DFT results

r2SCAN meta-GGA run on SnZr3 [Pm-3m] finished: E_f = -0.4 eV per atom
r2SCAN meta-GGA run on Ag7PtF4 [P3m1], no spin finished: crystallographic density D_x = 9.67 g/cm³, atomization energy per atom = 3.17 eV per atom, D(E_F) = 0.182 per eV per atom
r2SCAN meta-GGA run on Co2Sb3As [P-1] finished: volume = 19 Å³ per atom
HSE06 hybrid DFT run on AlGaGeO5 [Pnma] finished: magnetic moment = 0.0 Bohr magnetons per atom
HSE06 hybrid DFT run on H2MgS2Sr2 [I4/mmm] finished: volume = 19 Å³ per atom
r2SCAN meta-GGA run on NaBa3CaB3N6 [R-3m], (11-20) surface (remark: may be polar) finished: surface formation energy = 1.0 J/m²
r2SCAN meta-GGA run on O9Ta2Zn4 [Pbcn], (100) face finished: ionisation energy = 6.5 eV
r2SCAN meta-GGA run on C3Hf2NNbSc [R3m] finished: crystallographic density D_x = 9.51 g/cm³, energy relative to competing phases = 14 meV atom⁻¹, atomization energy per atom = 7.62 eV per atom, D(E_F) = 0.19 per eV per atom
r2SCAN meta-GGA run on silver antimonate (AgSbO3) [C2/m] finished: magnetic moment = 0.0 Bohr magnetons per atom
r2SCAN meta-GGA run on Hf3N2Ta [Cmcm] finished: magnetic moment = 0.0 Bohr magnetons per atom
r2SCAN meta-GGA run on BaSc2Te4 [P2/m], (111) face finished: ionisation energy = 4.8 eV
r2SCAN meta-GGA run on Co3FeMn4 [Immm], (112) face finished: WF = 4.3 eV
the study of a defect (r2SCAN+rVV10, along one configuration coordinate) run on InAl2P3 [Cmc21], Si on P's site finished: acceptor-related photoluminescence bandwidth (room temperature) = 0.31 eV, defect Huang-Rhys factor S = 6.5
r2SCAN, against HSE06's band edges run on AlHgInTe4 [I-4], H interstitial finished: E_C − E_D = 0.58 eV, E_A − E_V = 1.16 eV, deepest defect transition level, from the nearer of the VBM and CBM = 0.58 eV, ΔE_form(H_i, q = +1) at the VBM = 0.65 eV
GGA-PBEsol run on Al3Ti2 [C2/m], (001) face finished: surface formation energy = 1.3 J/m²
r2SCAN meta-GGA run on Mo2TaW2 [R-3m], (01-18) face finished: WF = 4.5 eV
HSE06 hybrid DFT run on Al3O6Sc [Pna21] finished: computed smallest direct gap = 6.98 eV, crystallographic density D_x = 3.76 g/cm³, energy relative to competing phases = 33 meV atom⁻¹
r2SCAN meta-GGA run on CsPt4Ge3 [Cmcm] finished: modulus of elasticity in shear = 14 GPa, Young's modulus = 36 GPa
HSE06 hybrid DFT run on Br2SZn [C2] finished: computed smallest direct gap = 3.74 eV
r2SCAN meta-GGA run on B4C5Ta6 [C2/m] finished: modulus of elasticity in shear = 217 GPa, Young's modulus = 531 GPa
vdW-DF3-opt2 run on AsP3 [Pm] finished: volume = 20 Å³ per atom
an optimally tuned hybrid (PBE-based) run on BiGeTe3 [C2/m] finished: SR exact-exchange weight from optimal tuning = 23.3 %, position variance ⟨r²⟩ − ⟨r⟩² of the tuning Wannier function = 4.69 Å²
r2SCAN meta-GGA run on Ca2PtGa3 [Cm], (20-1) surface finished: surface formation energy = 0.7 J/m²
r2SCAN+rVV10 run on SnSe2 [Fdd2] finished: volume = 34 Å³ per atom; vs lab value: SnSe2 (P-3m1): volume 25.73 Å³/atom (diffraction)
optB86b-vdW run on Bi5FN4O19Pb [P1] finished: crystallographic density D_x = 6.97 g/cm³, energy relative to competing phases = 34 meV atom⁻¹
vdW-DF-cx run on CsNdMgTe3 [Cmcm] finished: E_f = -1.2 eV per atom
GGA-PBEsol run on Ba9Pd6O2 [R-3] finished: volume = 29 Å³ per atom
HSE06 hybrid DFT run on Li2Se4SiZn [Pmn21] finished: computed smallest direct gap = 3.02 eV, computed band-gap energy (incl. SOC) = 2.96 eV
r2SCAN+rVV10 run on MoNbS [P4/nmm] finished: magnetic moment = 0.0 Bohr magnetons per atom
r2SCAN meta-GGA run on Ag6O8SSi [I41/amd] finished: magnetic moment = 0.0 Bohr magnetons per atom
r2SCAN meta-GGA run on BCuPt2 [Pnma], (101) face finished: surface formation energy = 1.5 J/m²
r2SCAN+rVV10 run on GaClF2 [C2/m] finished: bulk modulus K = 39 GPa